- Fe2PtPdSiGe (P4mm), 1 + 1 superlattice: MS0 net magnetization 0.64 μB per atom
- Te4VZr (P-3m1, No. 164), 1 + 1 superlattice: r2SCAN+D3(BJ) net magnetization 0.22 μB per atom
- CoMn2Sn (F-43m, No. 216): HSE06 net magnetization 2.25 μB per atom; vs experiment: saturation moment per atom = 0.745 μB (polycrystal, 5 K, SQUID)
- AgAuCe2Ge2 (P3m1, No. 156), 1 + 1 superlattice: MVS (remark: doubtful: the cells may be in different spin or electronic states, so their differences needn't come from the stated change) net magnetization 0.34 μB per atom